Simulation summary

According to GGA-PBEsol, CoF$_4$Rb$_2$ in No. 139 has a calculated band gap of 0.00 eV. According to LDA, W2Pd2AgAu in Imma (remark: doubtful: it includes the strain energy of another functional's geometry) has a formation energy of -0.03 eV/atom. According to SCAN, Ag$_3$HfNaS$_4$ in No. 46 (remark: doubtful: it includes the strain energy of another functional's geometry) has a formation energy of -0.80 eV/atom. At the r²SCAN level, UAgGa in P63/mmc shows a net magnetic moment of 1.07 μB/atom. At the GGA-PBEsol level, Ce$_2$HfO$_6$ in No. 164 (-3% uniaxial strain parallel to [0001]) shows a volume of 12.2 Å³/atom. At the rev-vdW-DF2 level, HfTe$_2$ (hafnium(IV) telluride) in No. 186 ((0001)-plane biaxial strain: -0.8%) shows a density of states within about 0.2 eV of the Fermi level of 0.307 states/eV per atom, an energy relative to the unstrained cell of 0.846 meV/atom and a mean in-plane stress, positive in tension of -0.592 GPa. According to r²SCAN, Cr$_3$Mo$_3$Sn$_2$ in No. 148 (with the lattice vectors of V$_3$Mo$_3$Sn$_2$) has a mean distance to the nearest neighbour of 2.546 Å and a mean distance from the Cr site to its 14 nearest neighbours of 2.902 Å. According to HISS+SOC, FeIrSi$_2$Y in No. 119 ((001)-plane biaxial strain: -1%) has a density of states within about 0.2 eV of the Fermi level of 0.263 states/eV per atom, an energy relative to the unstrained cell of 3.629 meV/atom and a mean in-plane stress, positive in tension of -3.825 GPa. At the LDA level, Ag$_3$Nb$_5$ in No. 12 (remark: doubtful: it includes the strain energy of another functional's geometry) shows a formation energy of 0.30 eV/atom. At the HSE level, HfTiO$_4$ (hafnium titanate) in No. 65 (with the lattice vectors of HfGeO$_4$) shows a mean distance to the nearest neighbour of 1.944 Å and a mean distance from the Ti site to its 6 nearest neighbours of 1.945 Å. At the r2SCANh level, O$_3$PtSr in No. 63 shows a calculated smallest direct gap of 2.421 eV. At the PET-MAD-S 1.6 (machine-learned potential) level, Al$_3$Ni$_2$Pt in No. 156 ((10$\bar{1}$0)-plane biaxial strain: -1%) shows a volume of 13.3 Å³/atom. According to r2SCAN+rVV10, PSeSn in No. 52 ((001)-plane biaxial strain: -3%) has a mean electron effective mass of 0.70 m_e. According to vdW-DF-cx, I$_2$KTl in No. 166 (4 GPa) has a mean electron effective mass of 0.71 m_e. At the GGA-PBEsol level, Ge$_2$Ir$_3$SiTa$_3$ in No. 189 shows a formation energy of -0.52 eV/atom. When unstrained ZnSiO3 (C2/c) is measured, the volume is 11.05 Å³/atom (diffraction). According to r²SCAN, ilmenite-type zinc metasilicate in No. 148 (+1.2% uniaxial strain parallel to [0001]) has a volume of 9.1 Å³/atom. At the r²SCAN level, Sn$_2$Sr$_3$Zn$_2$ in No. 71 ((001)-plane biaxial strain: +3%) shows a density of states within about 0.2 eV of the Fermi level of 0.351 states/eV per atom, an energy relative to the unstrained cell of 12.72 meV/atom and a mean in-plane stress, positive in tension of 2.253 GPa. At the HSE level, Y2RuZnC in P4/mmm, no. 123 (biaxially strained by -1% in the (100) plane) shows a calculated band gap of 0.00 eV. According to LDA, La2FeNiO6 in R-3 (remark: doubtful: the cells may be in different spin or electronic states, so their differences needn't come from the stated change) has a largest spin moment on one atom of 2.013 μB. According to MACE-MPA-0 (machine-learned potential), Ag$_3$C$_6$CdKN$_6$ in No. 149 (remark: doubtful: it relaxed to a cell whose proportions differ from the given one's by over 8%) has a volume of 21.6 Å³/atom. At the HSE level, BiN$_3$Pu$_4$ in No. 221 shows a calculated band gap of 0.00 eV. According to WC, Mn3PbGe2 in P6/mmm has a density of states within about 0.2 eV of the Fermi level of 0.474 states/eV per atom, a spin polarisation near the Fermi level of -22.96 % and a largest spin moment on one atom of 1.980 μB. Experimentally, C2H8N4O3 (P21/c) at ambient pressure has a volume of 8.65 Å³/atom (293 K, diffraction). According to r2SCAN+D4, C$_2$H$_8$N$_4$O$_3$ in No. 14 (1 GPa) has a volume of 8.0 Å³/atom. According to GGA-PBEsol, Fe$_2$Ru$_5$Si in No. 55 (remark: not the ground state) has a density of states within about 0.4 eV of the Fermi level of 1.020 states/eV per atom, a spin polarisation near the Fermi level of -6.87 %, a shear modulus (Hill average) of 133.2 GPa, a Young's modulus (Hill average) of 343.4 GPa, a largest spin moment on one atom of 1.939 μB and a Poisson's ratio (Hill average) of 0.289. At the HSE level, BaSr2CaZr2Ti2O12 in R3m shows a calculated band gap of 4.06 eV. According to r²SCAN, AuCoLa$_2$Mg in No. 123 has a volume of 25.8 Å³/atom. At the PET-OMAD-S (machine-learned potential) level, Pb$_2$S$_2$SnTe in No. 164 shows a lowest optical phonon at the zone centre (negative if imaginary) of 19.93 cm⁻¹. At the PET-OMat-S (machine-learned potential) level, FeIn$_3$ in No. 136 shows a lowest optical phonon at the zone centre (negative if imaginary) of 43.74 cm⁻¹. At the LDA level, Ge$_2$Rh$_2$U in No. 139 (ε = +2.4% along [100], all other strain components zero) shows a net magnetic moment of 0.00 μB/atom. As measured, PuPt3 (Pm-3m) has a formation enthalpy of -219 kJ/mol (298 K, Knudsen effusion mass spectrometry). According to AM05, PuPt3 in Pm-3m (remark: doubtful) has a formation energy of -0.74 eV/atom. According to r²SCAN, As$_2$BiIn$_4$Sb in No. 21 (ordered P$\bar{4}$m2 structure) has a calculated band gap of 0.00 eV. According to PET-OMat-S (machine-learned potential), RbRhS$_2$ in No. 166 has a volume of 21.4 Å³/atom.